compound, space group, case, theory, remark, result, measured
TiSiGe, P2/c, -, DFT (PBEsol), -, density of states within about 0.4 eV of the Fermi level 0.356 states/eV per atom, -
ZnSiN2, #156, "Mg substitutional on Zn (Mg_Zn), 1 in 9", DFT (PBE), -, lattice constant a 3.074 Å; lattice constant c 5.279 Å; mean distance from the doped site to its 4 nearest neighbours 2.012 Å; change in volume per atom 0.245 %, -
ordered Mg0.5Zn0.5O(11-20) surface, #156, 9.8 Å film, DFT (PBEsol), -, mean distance to the nearest neighbour 1.928 Å; distance between the film's outermost nuclei 8.235 Å; shortest distance between two atoms 1.868 Å, -
Nb2VSi6 (niobium vanadium silicide), #21, -, PET-OMat-S (machine-learned potential), -, bulk modulus 171 GPa, -
W-Co-Mo compound WCoMo2, #12, -, DFT (PBE), -, density of states within about 0.4 eV of the Fermi level 0.988 states/eV per atom, -
KTiSe2 (potassium titanium selenide), #160, "(11-20)-oriented surface, 5.6 Å film", DFT (PBE), -, work function 3.20 eV, -
La5Sn3, P63/mcm, "neutral La vacancy (15-fold site), 32-atom cell", r2SCAN meta-GGA, -, mean outward shift of the defect site's first shell of neighbours -0.017 Å; largest shift of a host atom 0.296 Å, -
ordered Sn0.5Ge1.5SiN4, #6, "Ga substitutional on Si (Ga_Si) (site 1 of 2), 1 in 4", DFT (PBEsol), "doubtful: the moment doesn't fit the electron count, so bands are partly filled on this k-mesh", calculated widest gap near the Fermi level 1.900 eV; calculated gap between filled and empty levels 0.000 eV, -
ordered PtSe0.5Te1.5, #8, -, DFT (PBEsol), -, shortest distance between two atoms 2.576 Å, -
Zr4Ni2N (zirconium nickel nitride), #227, -, r2SCAN meta-GGA, -, lattice constant a 12.19 Å, a = 12.17 Å (eta (filled Ti2Ni type))
Ni3Te2 (nickel telluride), #11, -, SevenNet-l3i5 (machine-learned potential), -, formation energy -0.21 eV/atom, -
ordered Sn0.25Ge0.75S1.25Se0.75, -, freestanding sheet, revPBE, doubtful, ionization potential 5.65 eV, -
hcp Tc, P63/mmc, "(10-10) surface, 9.4 Å film", DFT (PBEsol), -, surface energy 2.90 J/m2, -
CuAu-ordered AlGaN2, P-4m2, -, DFT (PBE), -, volume 11.3 Å³/atom, -
Al3NPAs, #44, "Ge substitutional on Al (Ge_Al) (site 1 of 3), 1 in 15", PBEsol+D3(BJ), -, calculated gap between filled and empty levels 0.000 eV, -
MgZnSi2P3N, #1, -, DFT (PBE), -, mean distance from P to its 2 nearest neighbours 2.262 Å, -
ordered MoTe1.5Se0.5, -, freestanding sheet, HSE06 hybrid DFT, -, calculated band gap 0.00 eV, -
NbWSe3Te, #156, "Bi substitutional on Nb (Bi_Nb), 1 in 4", PBE+D3(BJ), -, density of states within about 0.4 eV of the Fermi level 0.416 states/eV per atom, -
HfTi2N3 (hafnium titanium nitride), #164, "(10-10)-oriented surface, 7.9 Å film", vdW-DF, doubtful: it includes the strain energy of another functional's geometry, surface energy 2.59 J/m2, -
YPbPSe, P4/mmm, "(110) surface, 11.8 Å film", DFT (PBE), -, ionization potential 3.44 eV, -
zinc-blende HgS, -, -, Stillinger-Weber (force field), -, volume 25.1 Å³/atom, volume 25.05 Å³/atom (diffraction)
ordered W0.5Mo0.5O3, #129, -, HSEsol, -, calculated widest gap near the Fermi level 1.166 eV; calculated gap between filled and empty levels 1.166 eV, -
LuNiP (lutetium nickel phosphide), #216, "(110)-oriented surface, 8.2 Å film", DFT (PBEsol), -, electron affinity 3.20 eV, -
B2AsN, #8, -, PET-MAD-S 1.6 (machine-learned potential), -, volume 9.4 Å³/atom, -